tetragonal tin(II) oxide, Sb dopant on a Sn site (Sb_Sn), Sb doping level: 25% by r2SCAN+D3(BJ) => lattice constant a 3.758 Å, lattice constant c 4.586 Å, mean distance from the doped site to its 4 nearest neighbours 2.167 Å, change in volume per atom -5.959 %
CdHg3Se4 (space group Pmn21), P substituting for Se (site 1 of 3), 1 in 16 by r²SCAN => lattice constant a 8.681 Å, lattice constant b 7.517 Å, lattice constant c 7.126 Å, mean distance from the doped site to its 4 nearest neighbours 2.467 Å, change in volume per atom -1.248 %
AgMnSnSe4 (space group Imma), Ni dopant on an Ag site (Ni_Ag), 1/4 substitution by GGA-PBEsol (remark: doubtful) => lattice constant a 7.462 Å, lattice constant b 7.729 Å, lattice constant c 10.84 Å, mean distance from the doped site to its 4 nearest neighbours 2.349 Å, change in volume per atom -2.411 %
SrHSBr (space group P63mc) by r²SCAN => lattice constant a 4.675 Å, lattice constant c 11.96 Å, density 2.944 g/cm³, mean distance to the nearest neighbour 2.199 Å, shortest distance between two atoms 1.339 Å
LaZnIn (space group P63mc), Ag substituting for In, 1 in 8 by r²SCAN => lattice constant a 4.764 Å, lattice constant c 7.815 Å, mean distance from the doped site to its 3 nearest neighbours 2.742 Å, change in volume per atom -0.804 %
plumbous oxide (space group P4/nmm) by rVV10 => lattice constant a 4.081 Å, lattice constant c 4.992 Å; vs observed: a = 3.963, c = 5.009 Å (182 K, diffraction)
Ga4Al3N7 (space group R3m), C dopant on a N site (C_N) (site 7 of 7), C doping level: 14.3% by r²SCAN => lattice constant a 3.142 Å, lattice constant c 54.78 Å, mean distance from the doped site to its 4 nearest neighbours 2.005 Å, change in volume per atom 1.386 %
ε-iron monosilicide (space group P213), As dopant on a Si site (As_Si), 1/16 substitution by GGA-PBEsol => lattice constant a 4.435 Å, mean distance from the doped site to its 13 nearest neighbours 2.575 Å, change in volume per atom 0.841 %
In2GaAlO6 (space group P1) by r²SCAN => lattice constant a 3.123 Å, lattice constant b 6.266 Å, lattice constant c 6.406 Å, density 6.018 g/cm³, mean distance to the nearest neighbour 1.936 Å, mean distance from Al to its 6 nearest neighbours 1.961 Å
LaBrI2 (space group P21/m) by r²SCAN => lattice constant a 8.326 Å, lattice constant b 4.622 Å, lattice constant c 8.613 Å
elemental lithium (space group Immm) by GGA-PBEsol => lattice constant a 3.037 Å, lattice constant b 3.051 Å, lattice constant c 4.359 Å
V6IrGe (space group Pm-3) by r²SCAN => lattice constant a 4.748 Å
Ca5MnSe6 (space group C2/m), As substituting for Se (site 2 of 2), 1 in 18 by r²SCAN => lattice constant a 7.170 Å, lattice constant b 12.42 Å, lattice constant c 7.173 Å, mean distance from the doped site to its 6 nearest neighbours 2.913 Å, change in volume per atom -0.157 %
CoNi3Al4 (space group Pmmm), Cd dopant on an Al site (Cd_Al) (next to 4 Co and 4 Ni), 1/16 substitution by GGA-PBEsol => lattice constant a 2.831 Å, lattice constant b 4.087 Å, lattice constant c 8.164 Å, mean distance from the doped site to its 8 nearest neighbours 2.570 Å, change in volume per atom 1.672 %
Ba2AlSbO6 (space group Fm-3m), Cd dopant on an Al site (Cd_Al), 1/4 substitution by r²SCAN => lattice constant a 8.097 Å, mean distance from the doped site to its 6 nearest neighbours 2.159 Å, change in volume per atom 4.972 %
Ta2W3Mo3 (space group Pmm2), Ti dopant on a Mo site (Ti_Mo) (next to 4 Mo, 2 Ta and 2 W), 1/12 substitution by r²SCAN => lattice constant a 3.192 Å, lattice constant b 4.500 Å, lattice constant c 9.042 Å, mean distance from the doped site to its 8 nearest neighbours 2.756 Å, change in volume per atom -0.046 %
Mg4STe3 (space group Pmn21), As dopant on a S site (As_S), 1/4 substitution by r²SCAN => lattice constant a 8.952 Å, lattice constant b 7.712 Å, lattice constant c 7.183 Å, mean distance from the doped site to its 4 nearest neighbours 2.609 Å, change in volume per atom 1.145 %
Li4CuCl5 (space group R3m) by HSE => lattice constant a 3.873 Å, lattice constant c 47.29 Å
Ba3LaAu4 (space group P4/mmm) by r²SCAN => lattice constant a 3.927 Å, lattice constant c 15.79 Å
Ag2MnAlS4 (space group C2) by r²SCAN => lattice constant a 7.975 Å, lattice constant b 10.79 Å, lattice constant c 5.639 Å, density 4.117 g/cm³, mean distance to the nearest neighbour 2.334 Å, mean distance from Mn to its 4 nearest neighbours 2.349 Å
InSnSb (space group P3m1), Ga dopant on a Sn site (Ga_Sn), Ga doping level: 16.7% by r²SCAN => lattice constant a 4.328 Å, lattice constant c 5.381 Å, mean distance from the doped site to its 6 nearest neighbours 2.936 Å, change in volume per atom -1.514 %
BaCu6As2 (space group P4/mmm), Ge dopant on an As site (Ge_As), Ge doping level: 12.5% by r²SCAN => lattice constant a 4.159 Å, lattice constant c 8.809 Å, mean distance from the doped site to its 5 nearest neighbours 2.439 Å, change in volume per atom 0.063 %
ZnCr2SnO6 (space group R3), N dopant on an O site (N_O) (site 2 of 2), 1/24 substitution by r²SCAN => lattice constant a 5.132 Å, lattice constant c 13.72 Å, mean distance from the doped site to its 4 nearest neighbours 2.022 Å, change in volume per atom -0.128 %
Rh4Zn3Sb (space group I4/mmm), Pb dopant on a Sb site (Pb_Sb), 1/4 substitution by r²SCAN => lattice constant a 4.332 Å, lattice constant c 12.11 Å, mean distance from the doped site to its 8 nearest neighbours 2.704 Å, change in volume per atom 0.629 %